Relaxed structures from a DFT study of Re on Hf's site in HfS2 (P-3m1)

They can include metastable forms and reference structures, such as a clean host or a free molecule. Learned potentials proposed many of the starting structures, and made any amorphous part.

A periodic cell (Hf17ReS36, charge -1, net moment 2 μB), relaxed in HSE06 with forces of up to 0.11 eV/Å left:
54
Lattice="10.8913 0 0 5.4457 9.4321 0 0 0 11.7602" pbc="T T T"
Re 0.049 0.004 0.001
Hf 7.361 0.003 0.001
Hf 3.668 6.334 0.032
Hf 7.249 6.32 0.028
Hf 10.891 6.322 0.034
Hf 8.93 9.428 0.001
S 10.905 2.01 1.404
S 3.603 2.098 1.417
S 7.287 2.101 1.426
S 5.454 5.219 1.436
S 9.088 5.228 1.425
S 12.714 5.237 1.417
S 10.892 8.417 1.399
S 14.621 8.417 1.428
S 7.188 8.383 1.461
S 1.816 1.046 4.448
S 9.075 1.049 4.449
S 7.258 4.189 4.449
S 10.89 4.188 4.446
S 9.071 7.338 4.449
S 5.444 1.054 4.45
S 3.633 4.188 4.452
S 5.447 7.335 4.455
S 12.709 7.337 4.451
Hf 3.63 0.002 5.881
Hf 7.259 0.004 5.879
Hf 10.891 0.002 5.879
Hf 1.815 3.139 5.878
Hf 5.447 3.144 5.887
Hf 9.073 3.143 5.88
Hf 3.634 6.285 5.882
Hf 7.259 6.282 5.881
Hf 10.889 6.285 5.874
S 3.63 2.097 7.314
S 7.262 2.096 7.315
S 10.888 2.099 7.306
S 5.446 5.238 7.318
S 9.077 5.238 7.31
S 12.704 5.238 7.306
S 7.261 8.381 7.307
S 10.89 8.38 7.306
S 14.519 8.384 7.307
S 1.746 1.044 10.302
S 9.179 1.027 10.334
S 3.638 4.209 10.339
S 7.267 4.199 10.339
S 10.89 4.218 10.32
S 9.056 7.334 10.33
S 12.734 7.337 10.339
S 5.443 1.016 10.362
S 5.466 7.426 10.362
Hf 5.449 3.112 11.72
Hf 9.107 3.1 11.734
Hf 12.679 3.115 11.728

A periodic cell (Hf17ReS36, charge -2, net moment 1 μB), relaxed in HSE06 with forces of up to 0.10 eV/Å left:
54
Lattice="10.8913 0 0 5.4457 9.4321 0 0 0 11.7602" pbc="T T T"
Re 0.265 0.141 0.044
Hf 9.111 3.081 0.023
Hf 3.659 6.311 0.039
Hf 7.237 6.311 0.021
Hf 12.773 9.409 0.036
Hf 10.915 6.282 0.087
S 3.61 2.061 1.434
S 7.246 2.079 1.44
S 5.444 5.2 1.442
S 12.726 5.2 1.429
S 10.889 8.39 1.426
S 14.694 8.459 1.376
S 10.868 2.038 1.518
S 9.079 5.221 1.462
S 7.215 8.364 1.511
S 1.826 1.038 4.46
S 5.457 1.04 4.463
S 9.086 1.038 4.463
S 3.643 4.182 4.467
S 7.272 4.183 4.464
S 10.901 4.182 4.456
S 5.455 7.326 4.465
S 9.088 7.326 4.453
S 12.719 7.327 4.457
Hf 1.821 3.13 5.893
Hf 5.458 3.133 5.903
Hf 9.088 3.131 5.896
Hf 3.641 6.279 5.897
Hf 7.274 6.282 5.895
Hf 10.9 6.277 5.886
Hf 5.458 9.422 5.896
Hf 9.083 9.418 5.892
Hf 12.718 9.421 5.893
S 3.639 2.082 7.325
S 7.275 2.083 7.333
S 10.901 2.086 7.326
S 5.46 5.233 7.332
S 9.088 5.231 7.327
S 12.712 5.229 7.325
S 7.272 8.374 7.327
S 10.9 8.371 7.325
S 14.532 8.375 7.329
S 1.853 1.045 10.173
S 10.877 4.174 10.347
S 9.072 7.3 10.349
S 12.714 7.314 10.349
S 5.467 0.996 10.351
S 9.233 1.003 10.408
S 3.617 4.2 10.351
S 7.268 4.175 10.363
S 5.499 7.466 10.414
Hf 5.396 3.089 11.696
Hf 1.706 2.932 11.75
Hf 8.862 9.409 11.752

A periodic cell (Hf17ReS36, charge -3), relaxed in HSE06 with forces of up to 0.16 eV/Å left:
54
Lattice="10.8913 0 0 5.4457 9.4321 0 0 0 11.7602" pbc="T T T"
Hf 9.232 2.931 0.035
Hf 12.572 2.935 0.015
Hf 3.663 6.334 0.008
Hf 7.242 6.314 0.008
Hf 10.89 6.267 0.108
S 3.637 2.079 1.419
S 7.261 2.07 1.423
S 5.436 5.218 1.436
S 9.062 5.225 1.448
S 12.734 5.248 1.442
S 10.867 8.423 1.393
S 7.13 8.47 1.427
S 14.659 8.515 1.354
S 10.911 2.123 1.644
S 9.078 7.35 4.44
S 12.713 7.347 4.447
S 1.817 1.06 4.456
S 5.45 1.064 4.457
S 9.079 1.06 4.462
S 3.635 4.205 4.462
S 7.264 4.202 4.459
S 10.89 4.203 4.45
S 5.444 7.349 4.458
Hf 0.006 0.011 5.895
Hf 3.63 0.008 5.883
Hf 7.266 0.005 5.885
Hf 9.082 3.148 5.895
Hf 12.7 3.148 5.886
Hf 5.448 3.151 5.904
Hf 7.267 6.3 5.883
Hf 10.892 6.296 5.875
Hf 14.521 6.297 5.895
S 3.627 2.104 7.321
S 7.264 2.1 7.328
S 10.895 2.107 7.326
S 5.452 5.257 7.33
S 9.079 5.254 7.319
S 12.702 5.25 7.318
S 7.267 8.39 7.32
S 10.889 8.388 7.319
S 14.523 8.392 7.325
S 1.798 1.075 10.163
S 5.443 1.029 10.317
S 9.167 0.997 10.278
S 3.622 4.221 10.35
S 10.886 4.197 10.35
S 9.062 7.322 10.346
S 12.689 7.311 10.34
S 7.299 4.185 10.374
S 5.475 7.535 10.444
Hf 3.408 0.015 11.735
Hf 5.436 3.122 11.669
Re 11.021 0.365 11.753
Hf 12.772 9.426 11.757

A periodic cell (Hf17ReS36, charge -3, net moment 2 μB), relaxed in HSE06 with forces of up to 0.13 eV/Å left:
54
Lattice="10.8913 0 0 5.4457 9.4321 0 0 0 11.7602" pbc="T T T"
Hf 7.327 0.004 0.039
Re 0.237 0.206 0.029
Hf 9.111 3.095 0.02
Hf 3.651 6.32 0.023
Hf 7.231 6.34 0
Hf 10.912 6.298 0.07
S 3.599 2.083 1.423
S 7.242 2.106 1.433
S 5.438 5.22 1.427
S 12.719 5.23 1.415
S 9.064 5.257 1.441
S 10.884 8.419 1.408
S 14.684 8.487 1.358
S 10.853 2.074 1.529
S 7.199 8.411 1.478
S 1.817 1.066 4.449
S 5.448 1.068 4.449
S 3.632 4.21 4.45
S 7.26 4.21 4.449
S 10.893 4.209 4.444
S 5.444 7.354 4.449
S 9.077 7.355 4.441
S 12.709 7.357 4.442
S 9.075 1.066 4.451
Hf 3.632 0.008 5.886
Hf 7.262 0.009 5.888
Hf 10.891 0.009 5.885
Hf 5.447 3.154 5.891
Hf 9.078 3.153 5.885
Hf 12.707 3.152 5.887
Hf 7.262 6.3 5.884
Hf 10.893 6.299 5.878
Hf 14.522 6.3 5.886
S 3.632 2.094 7.324
S 7.265 2.096 7.329
S 10.89 2.096 7.321
S 5.449 5.244 7.328
S 9.079 5.242 7.32
S 12.705 5.241 7.322
S 7.262 8.384 7.319
S 10.892 8.381 7.323
S 14.524 8.385 7.327
S 1.855 1.062 10.168
S 10.872 4.197 10.347
S 9.066 7.326 10.341
S 12.708 7.347 10.349
S 5.46 1.021 10.351
S 9.209 1.04 10.393
S 3.604 4.217 10.354
S 7.259 4.204 10.363
S 5.482 7.508 10.42
Hf 3.429 0.004 11.748
Hf 12.574 2.931 11.746
Hf 5.392 3.113 11.696

A periodic cell (Hf17ReS36, charge +3), relaxed in DD-RSH-CAM with forces of up to 0.12 eV/Å left:
54
Lattice="10.8913 0 0 5.4457 9.4321 0 0 0 11.7602" pbc="T T T"
Hf 7.223 0.031 0.003
Hf 10.907 6.279 0.04
Hf 5.469 3.143 0.136
Re 10.825 0.038 0.476
S 9.061 5.224 1.432
S 12.749 5.215 1.424
S 10.917 8.396 1.448
S 3.61 2.076 1.474
S 7.314 2.08 1.477
S 5.46 5.276 1.461
S 7.14 8.47 1.506
S 10.899 1.947 1.579
S 14.67 8.395 1.577
S 1.79 1.048 4.375
S 9.085 1.042 4.375
S 5.441 1.059 4.396
S 3.627 4.192 4.401
S 7.249 4.189 4.393
S 10.887 4.171 4.357
S 5.429 7.362 4.374
S 9.046 7.353 4.35
S 12.723 7.352 4.358
Hf 3.626 0.004 5.824
Hf 7.247 0.002 5.834
Hf 5.44 3.148 5.844
Hf 9.07 3.152 5.827
Hf 12.698 3.151 5.836
Hf 7.261 6.288 5.82
Hf 10.883 6.292 5.759
Hf 14.508 6.287 5.833
Hf 10.883 0.006 5.875
S 9.088 5.259 7.24
S 12.673 5.26 7.247
S 10.882 8.363 7.241
S 3.61 2.087 7.274
S 7.27 2.092 7.275
S 10.882 2.109 7.279
S 5.443 5.264 7.271
S 7.261 8.38 7.268
S 14.508 8.387 7.278
S 5.475 1.08 10.335
S 3.69 4.147 10.306
S 7.245 4.164 10.325
S 10.905 4.143 10.363
S 9.073 7.352 10.362
S 12.753 7.364 10.371
S 1.637 0.93 10.509
S 9.318 0.912 10.523
S 5.446 7.56 10.499
Hf 3.667 0.036 11.73
Hf 1.898 3.153 11.704
Hf 9.04 3.173 11.723
Hf 3.663 6.226 11.707
Hf 7.247 6.274 11.707

A periodic cell (Hf17ReS36, charge +3), relaxed in DD-RSH-CAM with forces of up to 0.13 eV/Å left:
54
Lattice="10.8913 0 0 5.4457 9.4321 0 0 0 11.7602" pbc="T T T"
Hf 10.899 6.273 0.001
Hf 9.122 9.423 0.018
Hf 5.452 3.119 0.08
Re 10.937 0.222 0.336
S 3.6 2.09 1.442
S 7.318 2.078 1.431
S 9.071 5.203 1.4
S 12.737 5.196 1.405
S 5.454 5.251 1.421
S 7.144 8.439 1.436
S 10.918 8.368 1.447
S 14.655 8.418 1.401
S 10.89 1.996 1.576
S 1.802 1.045 4.413
S 9.086 1.048 4.411
S 5.44 1.064 4.43
S 3.635 4.196 4.439
S 7.247 4.198 4.44
S 10.893 4.185 4.404
S 5.446 7.344 4.43
S 9.055 7.349 4.411
S 12.72 7.34 4.402
Hf 10.885 6.294 5.827
Hf 3.624 0 5.866
Hf 5.434 3.143 5.892
Hf 9.073 3.147 5.857
Hf 12.697 3.143 5.87
Hf 7.253 6.294 5.878
Hf 14.515 6.295 5.875
Hf 12.701 9.429 5.852
Hf 16.33 9.43 5.888
S 3.606 2.084 7.322
S 7.268 2.081 7.307
S 10.877 2.096 7.313
S 5.434 5.249 7.324
S 9.083 5.238 7.294
S 12.679 5.243 7.297
S 7.255 8.388 7.318
S 10.886 8.371 7.29
S 14.502 8.389 7.316
S 5.445 1.045 10.336
S 3.68 4.146 10.273
S 10.906 4.146 10.327
S 7.229 4.168 10.28
S 9.077 7.349 10.34
S 12.725 7.34 10.322
S 5.464 7.48 10.395
S 1.623 0.902 10.454
S 9.293 0.944 10.458
Hf 1.912 3.209 11.67
Hf 8.996 3.195 11.664
Hf 3.689 6.305 11.688
Hf 7.216 6.298 11.694
Hf 12.714 9.425 11.741

A periodic cell (Hf17ReS36, charge +2, net moment 1 μB), relaxed in DD-RSH-CAM:
54
Lattice="10.8913 0 0 5.4457 9.4321 0 0 0 11.7602" pbc="T T T"
Hf 10.896 6.284 0.028
Hf 9.106 9.427 0.025
Hf 5.449 3.129 0.092
Re 10.934 0.141 0.284
S 9.069 5.214 1.423
S 12.726 5.207 1.428
S 14.63 8.429 1.433
S 10.893 1.963 1.549
S 3.598 2.093 1.461
S 7.315 2.085 1.454
S 5.455 5.257 1.452
S 7.171 8.441 1.471
S 10.914 8.382 1.456
S 1.796 1.042 4.401
S 9.085 1.044 4.404
S 5.442 1.06 4.411
S 3.633 4.189 4.418
S 7.251 4.19 4.411
S 10.886 4.178 4.395
S 5.442 7.338 4.421
S 9.054 7.336 4.395
S 12.721 7.339 4.397
Hf 7.248 0.001 5.843
Hf 9.062 3.152 5.849
Hf 10.885 6.288 5.812
Hf 9.081 9.431 5.84
Hf 5.447 3.149 5.859
Hf 12.706 3.153 5.85
Hf 3.628 6.281 5.855
Hf 7.255 6.276 5.856
Hf 16.33 9.426 5.877
S 3.619 2.086 7.284
S 7.264 2.088 7.29
S 10.884 2.104 7.283
S 5.441 5.245 7.303
S 9.089 5.248 7.279
S 12.685 5.248 7.277
S 7.268 8.382 7.285
S 10.887 8.372 7.269
S 14.506 8.384 7.288
S 3.663 4.157 10.318
S 7.239 4.178 10.32
S 10.903 4.165 10.342
S 12.728 7.34 10.347
S 9.253 0.965 10.446
S 5.445 1.059 10.353
S 9.073 7.347 10.356
S 5.458 7.479 10.417
S 1.658 0.93 10.455
Hf 1.873 3.187 11.71
Hf 9.027 3.175 11.7
Hf 3.681 6.308 11.736
Hf 7.229 6.305 11.738
Hf 7.273 0.006 11.754

A periodic cell (Hf17ReS36, charge +1, net moment 2 μB), relaxed in DD-RSH-CAM:
54
Lattice="10.8913 0 0 5.4457 9.4321 0 0 0 11.7602" pbc="T T T"
Hf 5.446 3.136 0.034
Hf 10.897 6.292 0.022
Hf 14.535 6.318 0.034
Hf 12.737 9.429 0.032
Re 0.042 0.034 0.112
S 10.904 1.981 1.416
S 3.619 2.086 1.44
S 7.299 2.103 1.439
S 9.066 5.222 1.417
S 12.711 5.229 1.44
S 5.471 5.255 1.436
S 7.17 8.439 1.411
S 10.889 8.392 1.441
S 14.618 8.443 1.452
S 1.799 1.04 4.413
S 9.07 1.046 4.437
S 5.444 1.054 4.431
S 3.633 4.187 4.437
S 7.252 4.185 4.436
S 10.882 4.18 4.423
S 5.442 7.333 4.438
S 9.06 7.333 4.422
S 12.71 7.338 4.43
Hf 10.883 6.286 5.85
Hf 7.252 0 5.872
Hf 5.446 3.141 5.88
Hf 9.065 3.142 5.872
Hf 12.702 3.144 5.863
Hf 3.627 6.282 5.872
Hf 7.255 6.278 5.874
Hf 9.077 9.431 5.857
Hf 16.327 9.428 5.877
S 3.617 2.086 7.302
S 7.258 2.09 7.317
S 10.889 2.096 7.303
S 5.441 5.238 7.317
S 9.08 5.241 7.303
S 12.692 5.236 7.296
S 7.264 8.384 7.298
S 10.879 8.375 7.296
S 14.514 8.381 7.309
S 5.471 1.052 10.338
S 3.659 4.208 10.339
S 7.263 4.189 10.316
S 10.9 4.186 10.332
S 9.077 7.343 10.332
S 1.728 0.995 10.386
S 9.211 0.959 10.387
S 12.726 7.346 10.353
S 5.441 7.487 10.393
Hf 3.651 0.014 11.732
Hf 9.07 3.133 11.722
Hf 1.843 3.155 11.726
Hf 7.253 6.298 11.731

A periodic cell (Hf17ReS36, net moment 3 μB), relaxed in DD-RSH-CAM:
54
Lattice="10.8913 0 0 5.4457 9.4321 0 0 0 11.7602" pbc="T T T"
Re 0.007 0.003 0.001
Hf 7.297 0.012 0.001
Hf 9.093 3.13 0
Hf 12.693 3.126 0
Hf 3.656 6.311 0.002
Hf 7.262 6.307 0.001
Hf 10.899 6.291 0.014
Hf 9.055 9.428 0
S 10.894 2.004 1.406
S 3.629 2.093 1.427
S 7.275 2.099 1.435
S 5.457 5.244 1.43
S 9.08 5.237 1.434
S 12.72 5.24 1.429
S 7.184 8.43 1.407
S 10.902 8.393 1.427
S 14.611 8.434 1.407
S 1.814 1.048 4.446
S 9.074 1.049 4.445
S 5.445 1.052 4.449
S 3.632 4.189 4.447
S 7.257 4.189 4.443
S 10.888 4.187 4.438
S 5.445 7.334 4.446
S 9.071 7.335 4.441
S 12.708 7.336 4.44
Hf 5.446 3.146 5.886
Hf 9.073 3.145 5.878
Hf 12.704 3.144 5.879
Hf 3.629 6.286 5.88
Hf 7.259 6.282 5.879
Hf 10.89 6.285 5.871
Hf 9.074 9.431 5.879
Hf 12.706 9.431 5.879
Hf 16.334 9.431 5.879
S 3.628 2.095 7.316
S 7.262 2.093 7.318
S 10.888 2.097 7.312
S 5.443 5.242 7.321
S 9.078 5.24 7.312
S 12.703 5.241 7.312
S 7.259 8.38 7.311
S 10.89 8.378 7.31
S 14.52 8.381 7.313
S 5.45 1.04 10.331
S 3.633 4.195 10.335
S 7.272 4.197 10.33
S 10.896 4.19 10.328
S 9.08 7.339 10.328
S 12.72 7.344 10.337
S 1.74 1.002 10.355
S 9.168 1.007 10.354
S 5.459 7.431 10.357
Hf 5.452 3.139 11.749

A periodic cell (Hf17ReS36, charge -1, net moment 2 μB), relaxed in DD-RSH-CAM with forces of up to 0.10 eV/Å left:
54
Lattice="10.8913 0 0 5.4457 9.4321 0 0 0 11.7602" pbc="T T T"
Re 0.043 0.003 0.001
Hf 7.363 0.003 0.001
Hf 3.668 6.334 0.033
Hf 7.249 6.318 0.028
Hf 10.892 6.323 0.035
Hf 8.933 9.429 0.001
S 10.904 2.01 1.404
S 3.605 2.099 1.421
S 7.286 2.102 1.429
S 5.455 5.217 1.439
S 9.088 5.228 1.429
S 12.715 5.235 1.422
S 10.893 8.419 1.404
S 14.62 8.415 1.433
S 7.186 8.385 1.458
S 1.816 1.046 4.445
S 9.075 1.048 4.446
S 5.444 1.053 4.447
S 3.633 4.189 4.449
S 7.258 4.189 4.446
S 10.89 4.188 4.443
S 9.072 7.338 4.446
S 12.709 7.337 4.447
S 5.447 7.335 4.451
Hf 3.63 0.003 5.881
Hf 7.259 0.004 5.878
Hf 10.891 0.001 5.879
Hf 1.815 3.139 5.879
Hf 5.446 3.143 5.887
Hf 9.073 3.142 5.88
Hf 3.633 6.285 5.882
Hf 7.259 6.283 5.88
Hf 10.889 6.286 5.874
S 3.63 2.097 7.318
S 7.261 2.095 7.319
S 10.889 2.098 7.31
S 5.446 5.238 7.321
S 9.077 5.238 7.313
S 12.704 5.237 7.31
S 7.262 8.381 7.311
S 10.89 8.381 7.31
S 14.519 8.384 7.31
S 1.743 1.042 10.303
S 9.178 1.029 10.331
S 3.637 4.21 10.335
S 7.267 4.2 10.334
S 10.891 4.22 10.317
S 9.058 7.334 10.328
S 12.734 7.337 10.336
S 5.445 1.014 10.357
S 5.465 7.425 10.361
Hf 5.449 3.112 11.719
Hf 9.106 3.102 11.734
Hf 12.681 3.116 11.728

A periodic cell (Hf17ReS36, charge -2, net moment 1 μB), relaxed in DD-RSH-CAM with forces of up to 0.11 eV/Å left:
54
Lattice="10.8913 0 0 5.4457 9.4321 0 0 0 11.7602" pbc="T T T"
Re 0.241 0.122 0.035
Hf 9.108 3.073 0.023
Hf 3.675 6.316 0.041
Hf 7.229 6.312 0.022
Hf 12.786 9.426 0.038
Hf 10.918 6.285 0.081
S 3.61 2.061 1.436
S 12.732 5.195 1.421
S 10.889 8.398 1.419
S 14.685 8.455 1.381
S 10.866 2.03 1.507
S 7.245 2.088 1.453
S 5.448 5.193 1.452
S 9.079 5.22 1.452
S 7.21 8.367 1.503
S 1.824 1.037 4.463
S 5.461 1.044 4.462
S 9.086 1.039 4.461
S 3.646 4.185 4.463
S 7.268 4.179 4.465
S 10.902 4.179 4.46
S 5.454 7.325 4.463
S 9.085 7.327 4.461
S 12.724 7.327 4.456
Hf 1.828 3.132 5.893
Hf 5.453 3.134 5.905
Hf 9.085 3.13 5.896
Hf 3.643 6.278 5.896
Hf 7.267 6.278 5.896
Hf 10.905 6.278 5.886
Hf 5.453 9.419 5.895
Hf 9.088 9.426 5.893
Hf 12.719 9.421 5.89
S 3.641 2.085 7.331
S 7.27 2.083 7.332
S 10.904 2.087 7.322
S 5.455 5.23 7.336
S 9.09 5.233 7.323
S 12.717 5.23 7.325
S 7.275 8.376 7.322
S 10.902 8.372 7.324
S 14.529 8.373 7.329
S 1.842 1.039 10.183
S 10.877 4.171 10.349
S 5.463 0.997 10.356
S 9.231 1.005 10.395
S 3.614 4.193 10.361
S 7.27 4.176 10.365
S 9.07 7.3 10.35
S 12.726 7.325 10.36
S 5.499 7.46 10.402
Hf 5.403 3.089 11.704
Hf 1.709 2.937 11.751
Hf 8.865 9.409 11.752

A periodic cell (Hf17ReS36, charge -3), relaxed in DD-RSH-CAM with forces of up to 0.18 eV/Å left:
54
Lattice="10.8913 0 0 5.4457 9.4321 0 0 0 11.7602" pbc="T T T"
Hf 9.227 2.935 0.034
Hf 12.576 2.941 0.015
Hf 3.664 6.336 0.008
Hf 7.239 6.316 0.008
Hf 10.89 6.268 0.109
S 3.638 2.08 1.421
S 7.261 2.071 1.426
S 5.436 5.219 1.438
S 12.734 5.247 1.445
S 10.867 8.424 1.398
S 7.13 8.471 1.426
S 14.657 8.511 1.36
S 9.061 5.226 1.45
S 10.912 2.119 1.638
S 10.89 4.204 4.448
S 9.077 7.348 4.437
S 12.714 7.347 4.445
S 1.816 1.06 4.453
S 5.451 1.065 4.454
S 9.079 1.06 4.46
S 3.636 4.206 4.458
S 7.264 4.202 4.456
S 5.445 7.349 4.456
Hf 0.005 0.011 5.896
Hf 3.631 0.008 5.881
Hf 7.266 0.005 5.885
Hf 9.081 3.148 5.895
Hf 12.701 3.148 5.885
Hf 5.448 3.151 5.904
Hf 7.266 6.298 5.884
Hf 10.892 6.297 5.875
Hf 14.522 6.297 5.896
S 3.627 2.103 7.322
S 7.264 2.1 7.331
S 10.896 2.107 7.328
S 5.452 5.257 7.334
S 9.08 5.254 7.322
S 12.702 5.251 7.32
S 7.268 8.389 7.323
S 10.889 8.389 7.322
S 14.522 8.392 7.329
S 1.794 1.074 10.168
S 5.444 1.029 10.314
S 9.167 0.998 10.278
S 3.621 4.221 10.347
S 10.886 4.197 10.348
S 9.063 7.322 10.344
S 12.69 7.312 10.339
S 7.3 4.186 10.371
S 5.474 7.531 10.438
Hf 3.414 0.013 11.735
Hf 5.438 3.122 11.668
Re 11.017 0.36 11.752
Hf 12.775 9.426 11.758

A periodic cell (Hf17ReS36, charge -3, net moment 2 μB), relaxed in DD-RSH-CAM:
54
Lattice="10.8913 0 0 5.4457 9.4321 0 0 0 11.7602" pbc="T T T"
Hf 7.336 0.003 0.037
Re 0.242 0.181 0.031
Hf 9.101 3.107 0.019
Hf 7.228 6.347 0.005
Hf 14.539 6.327 0.026
Hf 10.916 6.304 0.07
S 3.597 2.084 1.426
S 7.24 2.107 1.435
S 5.435 5.224 1.43
S 12.719 5.227 1.419
S 9.067 5.258 1.444
S 10.885 8.421 1.41
S 14.684 8.482 1.37
S 10.855 2.066 1.515
S 7.205 8.406 1.49
S 1.817 1.066 4.445
S 5.448 1.068 4.445
S 9.074 1.066 4.447
S 3.632 4.211 4.447
S 7.26 4.21 4.446
S 10.893 4.209 4.441
S 5.444 7.354 4.446
S 9.077 7.356 4.438
S 12.709 7.357 4.439
Hf 3.632 0.009 5.886
Hf 7.262 0.009 5.887
Hf 10.891 0.009 5.885
Hf 5.447 3.154 5.891
Hf 9.078 3.153 5.885
Hf 12.707 3.152 5.887
Hf 7.261 6.3 5.884
Hf 10.894 6.299 5.878
Hf 14.523 6.3 5.886
S 3.632 2.094 7.328
S 7.264 2.096 7.332
S 10.89 2.095 7.324
S 5.449 5.243 7.331
S 9.078 5.242 7.323
S 12.705 5.241 7.325
S 7.263 8.384 7.322
S 10.892 8.381 7.326
S 14.523 8.384 7.33
S 1.85 1.063 10.171
S 10.87 4.201 10.341
S 9.066 7.326 10.338
S 12.708 7.348 10.341
S 5.462 1.019 10.351
S 9.213 1.041 10.395
S 3.602 4.221 10.351
S 7.259 4.206 10.361
S 5.483 7.496 10.412
Hf 3.426 0.002 11.745
Hf 12.578 2.942 11.743
Hf 5.388 3.114 11.694
